DFT results

Crystal, Symmetry, Case, Theory, Remark, Calculated bandgap [eV], measured
Ga6P2AsSb3, P3m1, -, DFT-r2SCAN, -, 0.00, -
cyclododecasulfur (S), -, +2.4% (010) biaxial strain, r²SCAN+D3(BJ), -, 2.39, "unstrained S (native sulfur, Fddd): band gap = 2.6 eV (approximate)"
fcc Rh, -, [110] axis strained uniaxially by +2%, r²SCAN-L, -, 0.00, "unstrained Rh (Fm-3m): band gap = 0 eV (a metal, no gap)"
rhombohedral Zn₇S₃Te₄, R3m, -, DFT-r2SCAN, -, 0.76, -
Ca2CuF8, C2/m, +1% biaxial strain in the (010) plane, DFT-HSE06, -, 1.12, -
SrSc2O4, C2/m, -, HSE06+D3(BJ), -, 4.78, -
chalcopyrite BeCN2, I-42d, -, DFT (LDA), -, 3.82, -
Mg8SeTe7, Pmm2, "+4.5% uniaxial strain along [010], other dimensions held", DFT-HSE06, -, 2.77, -
triclinic Ag₂CdHg₃Ga₂S₈, P1, under 8 GPa, DFT-HSE06, -, 1.89, -
NaNiO2, P2/c, on the lattice of NaMnO2, DFT-PBEsol, -, 0.00, -
B2 ScZn, Pm3̄m, -, DFT-PBEsol, -, 0.00, -
orthorhombic Cd₄SSe₂Te, Amm2, -, evGW@r²SCAN, -, 1.22, -
tetragonal LaAsO₄, I4₁/a, -, DFT-HSE06, -, 6.25, -
rhombohedral In₂Al₃P₂Sb₃, R3m, -, DFT-HSE06, -, 0.42, -
RuBiO3, Pm-3m, on the lattice of CrBiO3, DFT (LDA), -, 0.00, -
tetragonal CrCo₂CuN, P4/mmm, -, BEEF-vdW, -, 0.00, -
tetragonal Sr₃HfSnO₇, I4mm, same cell size and shape as Ca₃HfSnO₇, GW (G0W0@r²SCAN), -, 5.64, -
monoclinic Pb₃S₂Se, C2/c, -, revM06, -, 2.08, -
InGaAlN3, I212121, -, DFT-r2SCAN, doubtful: a label or description may not fit the structure that was computed, 1.78, -
In2MnZnF6, Fm-3m, -, DFT-HSE06, -, 3.68, -
trigonal WMo₂S₂Se₂Te₂, P3m1, "ordering with P3m1 symmetry, 8% of pairs unlike", DFT-r2SCAN, -, 0.00, -
monoclinic LiCrO₂, C2/m, -, PBEsol+DMFT, -, 2.71, -
Ga7AlN8, Cm, at 4 GPa, DFT-PBEsol, -, 2.26, -
triclinic Zn₃SnHg₂S₆, P1, -, GLLB-SC, -, 1.31, -